Simulation summary

r²SCAN+rVV10 run on Hg₇HfAs₁₆ (P1) finished: compression modulus = 34 GPa
r²SCAN+rVV10 run on ZnLaCsTe₃ (Cmcm) finished: compression modulus = 20 GPa
PBEsol run on Au₁₆ScY₁₅ (Fm3̄m) finished: compression modulus = 97 GPa
r2SCAN run on Zn₂SrO₃ (Cmc2₁) finished: compression modulus = 113 GPa
r²SCAN+rVV10 run on HgRbI₃ (P2₁/c) finished: compression modulus = 12 GPa
r2SCAN run on AlGaMgO₄ (P4₁22) finished: compression modulus = 206 GPa
r²SCAN+rVV10 run on Rb2MnH6 (Fm-3m) finished: compression modulus = 16 GPa
PBEsol run on O3-MoLiO₂ finished: compression modulus = 180 GPa
r2SCAN run on Mo₂ThSi₂C (P4/mmm) finished: compression modulus = 199 GPa
r²SCAN+rVV10 run on Zn₄SeS₃ (I4̄2m) finished: compression modulus = 78 GPa
r2SCAN run on BiCuOSe (P4/nmm) finished: compression modulus = 86 GPa; vs measured: bulk modulus = 83 GPa (powder, synchrotron XRD in diamond anvil cell)
r²SCAN+rVV10 run on Pd₂LaBaSb₂ (P3̄m1) finished: compression modulus = 71 GPa